Calculated properties

formula, symmetry, case, method, average volume per atom [Å³ per atom], experiment
CoF2, I-42d, -, r2SCAN+U, 25, CoF2 (P42/mnm): volume 11.69 Å³/atom (diffraction)
Br₂CuGaI₂, "P4̄, no. 81", -, r2SCAN+rVV10, 32, -
FeSiTi, "P6̄2m, no. 189", -, PBE, 13, FeSiTi (Ima2): volume 13.23 Å³/atom (diffraction)
F₆FeLiNi, "Cm, no. 8", -, PBE, 11, -
Ba₃Ge₂₀In₃, "P4₂/mmc, no. 131", -, r²SCAN, 26, -
LiMn(O2)(PO4), P42/m, -, HSE06, 10, -
CrHfN, P4/nmm, no spin, r²SCAN, 12, -
L12 LaTl3, Pm-3m, -, r²SCAN, 29, -
vanadia (V₂O₅), "I2₁3, no. 199", -, r2SCAN+U, 29, V2O5 (Pmmn): volume 12.91 Å³/atom (diffraction)
AsMg₂N₃, "Cmc2₁, no. 36", -, HSE06, 12, -
AlHSe, "P2₁/m, no. 11", -, r²SCAN, 18, -
Ba₂F₆LiNa, "R3̄, no. 148", -, r²SCAN, 14, -
AlIr₂Mn, "Cmcm, no. 63", -, r²SCAN, 14, -
Co₃Ga₂RhV₂, "P4̄m2, no. 115", -, PBE, 13, -
Fe₉Si₄Ti₃, "Cmmm, no. 65", -, r²SCAN, 11, -
CeI₆NaTl₂, "Fm3̄m, no. 225", -, r2SCAN+U, 46, -
Ga₂ScZn, "P4/mmm, no. 123", -, r²SCAN, 16, -
Bi₂Cs₂LaLi, "P4₂/nmc, no. 137", -, r²SCAN, 44, -
BaFeNaO₆Rh, "R3, no. 146", -, r2SCAN+U, 12, -
YCo2RhSi2, Imma, -, r²SCAN, 14, -
chlorine(I) oxide (Cl₂O), "I4₁/amd, no. 141", -, r²SCAN, 23, -
BeCN2, I-4m2, -, HSE06+D3, 9, -
Cs4Au3PH2, Amm2, -, r2SCAN+rVV10, 31, -
AgC₆LiMg₂, "P1̄, no. 2", -, r²SCAN, 15, -